First-principles data

crystal & space group & case & method & V/N [Å3/atom] & expt. \\
\hline
orthorhombic zinc orthovanadate (Zn3V2O8) & Cmce, #64 & - & r²SCAN & 11.1 & - \\
tetragonal YCuOSe & P4/nmm, #129 & - & PBEsol & 15.8 & - \\
orthorhombic CaPdIn4 & Cmcm, #63 & - & r²SCAN & 23.6 & - \\
K4MgF6 & R-3c & - & r2SCAN+rVV10 & 16.0 & - \\
Pd5AgTe & P4/mmm & - & r²SCAN & 17.2 & - \\
tetragonal Cd2TeSe & P-4m2, #115 & - & r²SCAN & 31.9 & - \\
triclinic Rb7Na4La4AuF24 & P1, #1 & spin-unpolarized & r2SCAN+U & 18.6 & - \\
trigonal V9C2N4 & P-3c1, #165 & - & r²SCAN & 9.9 & - \\
trigonal bismuth telluride iodide (BiTeI) & P3m1, #156 & - & HSE06+D3 & 35.6 & - \\
melilite-type Sr2ZnGe2O7 & - & - & r²SCAN & 14.8 & volume 14.75 Å³/atom (diffraction) \\
MnP-type iridium monosilicide & - & - & r2SCAN+rVV10 & 14.0 & volume 13.99 Å³/atom (diffraction) \\
hexagonal Hf5Si3N & P6_3/mcm, #193 & - & r²SCAN & 16.2 & - \\
rhombohedral Pt3Au2 & R-3m, #166 & - & r²SCAN & 16.1 & - \\
tetragonal WMo2O6 & P4_2/mnm, #136 & - & r2SCAN+U+rVV10 & 11.8 & - \\
hexagonal Mg8ZnN6 & P6_3/mcm, #193 & - & r²SCAN & 12.4 & - \\
hexagonal Pu2Sn & P6_3/mmc, #194 & - & r²SCAN & 27.7 & - \\
Co23Rh24AgAs24 & Pm & - & r²SCAN & 13.1 & - \\
rhombohedral Sr3Sb2Te2S4 & R-3m, #166 & - & r²SCAN & 29.4 & - \\
Pr2Sn3Bi & Amm2 & - & r²SCAN & 29.3 & - \\
rhombohedral InSbTe3 & R3m, #160 & - & HSE06+D3 & 29.9 & - \\
orthorhombic Na3AgO2 & Ibam, #72 & - & r²SCAN & 14.4 & volume 14.68 Å³/atom (diffraction) \\
orthorhombic Tl5Nb2S4Br9 & Immm, #71 & - & r2SCAN+rVV10 & 28.7 & - \\
Ba3Al2Si2 & Immm & - & r²SCAN & 31.6 & volume 29.86 Å³/atom (diffraction) \\
hexagonal InHf3N2 & P6_3/mmc, #194 & - & r²SCAN & 14.9 & - \\
hexagonal NaGaSiO4 & P6_3, #173 & - & r²SCAN & 12.9 & - \\
monoclinic Be2Sn2AsP3 & C2, #5 & - & HSEsol & 19.9 & - \\
tetragonal HfTa2N & P4/nmm, #129 & - & r²SCAN & 15.1 & - \\
CuBe31O32 & Fmm2 & - & r²SCAN & 7.2 & - \\
tetragonal Li2CdSn2 & I4_1/amd, #141 & - & r2SCAN+rVV10 & 22.3 & - \\
V2SiO4 & Pnma & - & r2SCAN+U & 11.1 & - \\
hexagonal SrLa4Si3O13 & P6_3, #173 & - & r²SCAN & 14.1 & - \\
Ni2SiTe2 & P63/mmc & - & r2SCAN+rVV10 & 19.9 & - \\